Simulation summary

| formula | space group | case | experimental value | method | remark | result |
|---|---|---|---|---|---|---|
| Pt2CuAg | P4/mmm | - | - | r2SCAN | - | average DOS within approximately ±0.2 eV of the Fermi level 0.692 states/eV per atom; average electron speed at the Fermi level 4.719 10⁵ m/s |
| hexagonal TaN | P6_3/mmc | - | TaN (B35 type, P6/mmm): formation enthalpy = -59 kcal/mol (298 K) | PBE | - | E_f -0.92 eV atom⁻¹ |
| rock-salt BaS | Fm-3m | - | - | PBE | - | G_VRH 24.50 GPa; Young's modulus (Voigt–Reuss–Hill average) 61.51 GPa; elastic tensor component C11 90.52 GPa; elastic tensor component C12 17.63 GPa; elastic tensor component C44 18.68 GPa |
| tetragonal RbAgBr2 | P4/mmm | - | - | r2SCAN | doubtful: it includes the strain energy of another functional's geometry | E_mix (ref. RbBr and AgBr, both Fm-3m) 162.0 meV per atom |
| tetragonal Zn2SeS | P-4m2 | - | - | PBEsol | - | mean atomic volume 20.8 A^3/atom |
| tetragonal Zn2HgSSe2 | I-4m2 | - | - | PBEsol+D3 | - | calculated electronic band gap 0.61 eV |
| orthorhombic NiB | Cmcm | biaxially strained by +3% in the (001) plane | unstrained NiB (Cmcm): volume = 8.02 Å³/atom (diffraction) | WC | - | mean atomic volume 8.2 A^3/atom |
| cubic Laves phase HfW2 | - | - | - | RPBE | - | E_f -0.17 eV atom⁻¹ |
| hexagonal YAuSn | P6_3mc | - | - | PBEsol | - | ρ × λ parallel to the c axis 117.0 10⁻¹⁶ Ω m² |
| hexagonal SiSn | P6_3mc | - | - | PBEsol | - | minimum optical phonon frequency ω_min at the Γ point (imaginary modes negative) 42.13 cm-1; κ_l,avg (300 K) 57.73 W/(m·K); in-plane (⊥ c) lattice thermal conductivity at 300 K 61.49 W/(m·K); κ_L along the c axis at 300 K 50.22 W/(m·K); average lattice thermal conductivity of the isotopically pure crystal at 300 K 67.54 W/(m·K) |
| delafossite AgRhO2 | R-3m | - | - | PBE | - | minimum optical phonon frequency ω_min at the Γ point (imaginary modes negative) 79.64 cm-1 |
| cubic perovskite CsCdF3 | Pm-3m | - | - | PBEsol | - | m_e* 0.40 m0 |
| rhombohedral perovskite LaAlO3 | - | at 12 GPa | LaAlO3 (R-3c) at ambient pressure: C13 = 93 GPa (Brillouin scattering and ultrasound), C33 = 411 GPa (Brillouin scattering and ultrasound) | PBEsol | - | elastic tensor component C13 137.7 GPa; elastic tensor component C33 491.5 GPa |
| WC-type NbN | - | at 4.5 GPa | NbN (P-6m2) at ambient pressure: volume = 10.44 Å³/atom (diffraction) | r2SCAN | - | mean atomic volume 10.7 A^3/atom |
| CdTe | - | biaxially strained by +1% in the (001) plane | unstrained CdTe (zinc blende, F-43m): band gap = 1.5 eV | GW (G0W0 from PBE) | - | calculated electronic band gap 1.35 eV |
| InAlN2 | R3m | +1.6% biaxial strain in the (0001) plane | - | PBEsol | - | mean atomic volume 13.2 A^3/atom |
| hexagonal NiS | - | at 5 GPa | NiS (hexagonal NiAs-type, low-temperature phase, P63/mmc) at ambient pressure: band gap = 0.15 eV (single crystal, optical reflectivity) | r2SCAN | - | calculated electronic band gap 0.00 eV |
| TiSiC2 | R3m | +0.75% biaxial strain in the (0001) plane | - | PBEsol | - | mean atomic volume 11.7 A^3/atom |
| rock-salt SrS | Fm-3m | -0.75% biaxial strain in the (001) plane | unstrained SrS (NaCl type, Fm-3m): smallest direct gap = 4.83 eV (single crystal, 2 K, direct gap at X point) | GW (G0W0 from PBE) | - | calculated smallest valence-to-conduction band gap at the same k-point 4.353 eV |
| diamond cubic Si | Fd-3m | - | shear modulus = 66.5 GPa, Young's modulus = 170 GPa (single crystal, LSI chip), C11 = 166 GPa (cubic, single crystal, 298 K), C12 = 63.9 GPa (cubic, single crystal, 298 K), C44 = 79.51 GPa (298 K) | PBE | - | G_VRH 62.47 GPa; Young's modulus (Voigt–Reuss–Hill average) 151.8 GPa; elastic tensor component C11 152.9 GPa; elastic tensor component C12 56.55 GPa; elastic tensor component C44 74.32 GPa |
| frankdicksonite (BaF2) | - | uniaxially strained by +2.4% along [001], zero transverse strain | - | PBEsol | - | mean nearest-neighbour distance 2.690 angstrom; minimum distance from F to its nearest neighbors 2.690 angstrom; longest F–X distance (X = first-shell neighbor) 2.690 angstrom |
| hexagonal close-packed Ag | - | +3% uniaxial strain parallel to [1-100] | - | r2SCAN | without LO-TO splitting | highest-frequency Γ mode without LO–TO splitting 166 cm-1 |
| trigonal HgZnSe2 | P3m1 | - | - | PET-OMAD-S (machine-learned potential) | - | bulk modulus B_0 55 GPa |
| rhombohedral GeTe | - | biaxially strained by +1.6% in the (0001) plane | - | PBE | - | calculated smallest valence-to-conduction band gap at the same k-point 0.761 eV |
| cubic YAg2Sn | Fm-3m | - | - | LDA | - | bulk modulus B_0 97 GPa |
| InAlSb2 | P-4m2 | - | - | PET-OMAD-S (machine-learned potential) | - | κ_l,avg (300 K) 13.08 W/(m·K); in-plane (⊥ c) lattice thermal conductivity at 300 K 13.95 W/(m·K); κ_L along the c axis at 300 K 11.34 W/(m·K); average lattice thermal conductivity of the isotopically pure crystal at 300 K 13.15 W/(m·K) |
| trigonal NbW2 | P-3m1 | - | - | PBE | - | mean atomic volume 16.7 A^3/atom |
| rhombohedral Li5Zn2 | R-3m | - | - | PET-OMat-S (machine-learned potential) | - | mean atomic volume 16.1 A^3/atom |
| hexagonal LaBr3 | P6_3/m | - | volume = 30.98 Å³/atom (diffraction) | PBEsol | - | mean atomic volume 30.2 A^3/atom |
| tetragonal B3N2P | I-4m2 | - | - | GFN1-xTB (tight binding) | - | mean atomic volume 7.8 A^3/atom |
| antiperovskite CdCNi3 | - | - | - | r2SCAN | - | average DOS within approximately ±0.2 eV of the Fermi level 0.782 states/eV per atom; directionally averaged bare plasma frequency 3.569 eV; orientation-averaged ρλ product 11.48 10⁻¹⁶ Ω m² |
| cubic antiperovskite K3AuO | - | (001) biaxial strain, ε_∥ = -1.5%, ε_⊥ = 0 | - | PBEsol+D3 | - | E(ε) − E(0) 2.354 meV per atom; avg. in-plane stress (+ = tension) -0.999 GPa |